First-principles data

ZrGe2 [Cmcm] (+3.6% uniaxial strain along [100]) was studied in MACE-MPA-0 (machine-learned potential), where its volume equals 18.5 Å³/atom. Experimentally, unstrained ZrGe2 (Cmcm) has a volume of 17.78 Å³/atom (diffraction).

Within r²SCAN+D3(BJ), FLi2N [P-6m2, no. 187] is found to have a density of states within about 0.2 eV of the Fermi level of 0.105 states/eV per atom.

Al3As3GaIn2Sb3 [Cm, no. 8] was studied in SevenNet-l3i5 (machine-learned potential), where its elastic Debye temperature equals 228.7 K.

MoTe4W [P21/m, no. 11] (-2.4% [010] uniaxial strain) was studied in RPBE, where its density of states within about 0.4 eV of the Fermi level equals 0.306 states/eV per atom.